{"formula": "HfZrSn2S8", "sg": "No. 12", "case": "uniaxially strained by +0.5% along [010]", "xc": "r2SCAN", "hole effective mass (harmonic mean over directions) [m₀]": 0.754, "strain energy [meV per atom]": 0.118, "uniaxial stress (+ tensile, − compressive) [GPa]": 0.371}
{"formula": "BN", "sg": "Fmm2", "xc": "rev-vdW-DF2", "calculated direct band gap [eV]": 4.497, "measured": "BN (hexagonal (layered), P63/mmc): smallest direct gap = 6.42 eV (film, 300 K, photocurrent excitation spectroscopy)"}
{"formula": "TiZn2", "sg": "No. 227", "case": "input symmetry: R32, No. 155", "xc": "PET-OMat-S (machine-learned potential)", "formation enthalpy [eV per atom]": -0.2}
{"formula": "ordered InP0.25Sb0.75", "sg": "No. 25", "xc": "r2SCAN", "cell length a [Å]": 4.518, "b lattice parameter [Å]": 9.068, "unit-cell edge length c [Å]": 6.378, "theoretical density [g/cc]": 5.437, "average nearest-neighbor distance [Å]": 2.705}
{"formula": "Al2NP", "sg": "No. 160", "case": "uniaxially strained by +0.8% along [1-100]", "xc": "HSE06", "calculated direct band gap [eV]": 0.260}
{"formula": "B2NAs", "sg": "No. 187", "case": "lattice fixed to that of B2NP", "xc": "r²SCAN+rVV10", "calculated energy gap [eV]": 0.3}
{"formula": "SnGeSi2O8", "sg": "No. 143", "case": "(0001) plane strained biaxially by +0.8%", "xc": "r2SCAN", "CBM effective mass [m₀]": 0.64}
{"formula": "CaCu5", "sg": "No. 216", "xc": "PBE", "mean atomic volume [Å3/atom]": 15}